First-principles data

Crystal	Symmetry	System	experiment	Functional	Remark	Calculated bandgap [eV]
Ruddlesden–Popper Sr₃Ti₂O₇	No. 139	-2% equibiaxial strain in (001)	unstrained Sr3Ti2O7 (I4/mmm): band gap = 3.44 eV (powder, 295 K, diffuse reflectance)	GGA-PBE	-	2.05
Ti₂SnO₆	No. 21	-	-	HSE	-	5.23
bcc ruthenium	-	-	Ru (phase not stated): band gap = 0 eV (a metal, no gap)	RPBE	-	0.00
TeMoO6	Cmmm	-	-	HSE06@PBE	-	2.19
MgCdZnS₃	No. 156	-	-	GGA-PBE	-	0.81
hexagonal yttrium disilicide	-	+3% biaxial (0001) strain at constant perpendicular cell length	unstrained YSi2 (phase not stated): band gap = 0 eV (metallic, no gap)	rSCAN	-	0.00
SeS2	C2	P1 order with 33% unlike pairs	-	LDA	-	1.00
Pt₄S₃Se₄Te	No. 8	-	-	r2SCAN+D3(BJ)	-	0.00
ordered Zr₀.₇₅Ti₀.₂₅O₂	No. 38	-	-	HSEsol	-	4.23
ZrTaC₂	No. 25	+1% biaxial (010) strain at constant perpendicular cell length	-	GGA-PBE	-	0.00
ordered Cd₀.₇₅Hg₀.₂₅Se	No. 6	-	-	PBE+D3(BJ)	-	0.15
yttrium tantalate	No. 115	-	YTaO4 (P2/c): optical gap = 5.1 eV (at an unstated temperature, from absorption and luminescence, on a powder)	optB86b-vdW+U	-	2.37
wurtzite AlN	P63mc	-	band gap = 6.28 eV (wurtzite, 300 K)	GW (G0W0@PBEsol)	-	5.61
HfWO₄	No. 123	-	-	r²SCAN	-	0.00
Ag₂Sn₃	No. 164	-	-	GGA-PBEsol	-	0.00
Si₃CO₈	No. 5	-1.5% equibiaxial strain in (001)	-	GGA-PBEsol	-	5.90
TiGe₃O₈	No. 47	with the lattice vectors of SnGe₃O₈	-	GGA-PBEsol	-	0.75
Ga₄Al₂N₅Sb	No. 6	-	-	HSE	-	0.00
Ta2NbMoC4	Cm	+0.8% biaxial strain in the (001) plane	-	GGA-PBE	-	0.00
Mg3PAs	Cmme	-	-	HSE	-	1.13
MgTe	Fm-3m	-	MgTe (F-43m): band gap = 3.6 eV	HSE06@PBE	-	1.05
NbMo₃S₈	No. 25	uniaxial strain ε = +3% along [001]	-	PBE+D3(BJ)	-	0.00
HgBe3S2Se2	Pmm2	-2% biaxial strain in the (010) plane	-	GW (G0W0@PBE)	-	2.31
SnGe₂Si₃N₈	No. 6	uniaxial strain ε = +2% along [001]	-	GLLB-SC	-	3.90
NbSb2	C2/m	-	-	rSCAN	-	0.00
spinel iron indium sulfide	-	uniaxial strain ε = +3.6% along [001]	unstrained FeIn2S4 (alloy, Fd-3m): band gap = 1.46 eV (20 K, optical transmission)	GGA-PBEsol	-	0.00
Bi5Sb3	R3m	-1.6% uniaxial strain along [11-20]	-	HSE	doubtful: the step to a band edge, which was taken from another method's bands, may not hold here	0.00
Ge2ZrTiO6	R3m	-	-	LDA	-	2.39
Co3Ag3Sn2	R3m	no spin	-	WC	-	0.00
ordered WS₁.₅Te₀.₅	No. 156	-3.6% [11̄00] uniaxial strain, lateral dimensions fixed	-	HSE	-	1.03
KNaZn₂F₆	No. 225	P = 6 GPa	-	HSE03	-	5.64
Pb₅Ge₇	No. 5	-	-	r²SCAN	-	0.00